HfZr3N4 [P-6m2], neutral Zr vacancy (site 1 of 2), 32-atom cell, from the pure elements by r2SCAN => formation energy 4.2 eV
TaTiVC3 [P3m1, No. 156], neutral O at an interstitial site, 24-atom cell, from the pure elements by r²SCAN+rVV10 => formation energy 2.6 eV
scheelite-type BaMoO4 [I41/a], (001) surface, 6.3 Å film by r²SCAN+rVV10 => theoretical lowest direct band-gap energy E_dir 4.414 eV [experiment: bulk BaMoO4 (I41/a): band gap 4.43 eV (Urbach fit of absorption edge)]
Zn5FeSc6 [C2/m, No. 12], Lu-for-Sc substitution (next to 1 Fe, 6 Sc and 7 Zn), 1 in 12 by PBEsol => substitution energy 0.2 eV
AlZn2Sc2 (100) [P4/mbm, No. 127], 13.4 Å film by r2SCAN => electron work function 3.2 eV
Ru3Co2Ir4 [Immm, No. 71] by PET-OMat-S (machine-learned potential) => VRH shear modulus G 188.6 GPa, Hill-averaged Young's modulus 458.8 GPa, highest Γ-point phonon frequency of the simulation cell 223.4 cm-1, mixing energy relative to Ir4Co5 and Ir4Ru5 in the I4/mmm structure 25.60 meV/atom, νH 0.216, speed of sound (longitudinal, polycrystalline) 5.645 km s⁻¹
RuCrTa6 (100) [I4/mmm, No. 139], 11.2 Å film by HSE06 => electron work function 4.7 eV
Nb3Se4 [P63/m, No. 176] by mTASK => density of states within about 0.4 eV of the Fermi energy 0.353 states/eV per atom
ZnCe2BaS5 [I4/mcm, No. 140], neutral Ba vacancy, 36-atom cell by PBEsol => average nearest-neighbor outward relaxation at the defect site 0.092 Å, maximum change in position of a host atom 0.130 Å
CoCsF3 (11-20) [P63/mmc, No. 194], 12.5 Å film by PBEsol => net spin moment 0.6 μB per atom
Mo3V (110) [Fm-3m, No. 225], 8.7 Å film by PBEsol => surface formation energy 3.1 J/m^2
RuN2 [Pnnm], In substituting for Ru, 1 in 8 by r2SCAN => density of states within about 0.4 eV of the Fermi energy 0.319 states/eV per atom
B2 CuPd, Mo-for-Cu substitution, 1 in 16 by r2SCAN (remark: doubtful) => density of states within about 0.4 eV of the Fermi energy 0.479 states/eV per atom
WTa4Te10 [Cm, No. 8], neutral Ta vacancy (site 4 of 4), 45-atom cell by r²SCAN+rVV10 => density of states within about 0.4 eV of the Fermi energy 0.590 states/eV per atom
CoPtCuAl5, (110) film, about 8 Å thick, with Ni for the outermost Al by HSE06 => density of states within about 0.2 eV of the Fermi energy 0.290 states/eV per atom, near-EF spin polarization -16.57 %, maximum local spin moment 1.926 μ_B
CdGePAs [Cc, No. 9], Se-for-P substitution, 1 in 8 by LDA => theoretical energy gap between occupied and unoccupied states 0.000 eV
Ni2PdCo4 [Cm, No. 8] by PET-OMat-S (machine-learned potential) => V/N 12 Å3/atom
CoZrScSi2 (010) [C2/m, No. 12], 7.7 Å film by r2SCAN => electron work function 4.2 eV
AlGa2InSe6 [C2/c, No. 15] by PET-OMat-S+D3(BJ) (machine-learned potential) => heat of formation -0.6 eV atom⁻¹
Sn2In (001) [I4/mmm, No. 139], 7.4 Å film by WC => surface formation energy 0.5 J/m^2
InAg3Mg2 [Cmmm, No. 65], neutral H at an interstitial site, 36-atom cell by r2SCAN => density of states within about 0.4 eV of the Fermi energy 0.202 states/eV per atom
CaPdBi [Pnma], (100) surface, 11.1 Å film by r2SCAN => mean nearest-neighbor separation 2.836 Å, vertical distance between the film's topmost and bottommost nuclei 11.16 Å, minimum nearest-neighbour distance 2.719 Å
Sn2Ag3Au4 (110) [C2/m, No. 12], 7.7 Å film by MS1 => density of states within about 0.2 eV of the Fermi energy 0.333 states/eV per atom
anorpiment (arsenic(III) sulfide) [P-1, No. 2], Cd-for-As substitution (site 1 of 4), 1 in 16 by SevenNet-l3i5+D3(BJ) (machine-learned potential) => substitution energy 0.1 eV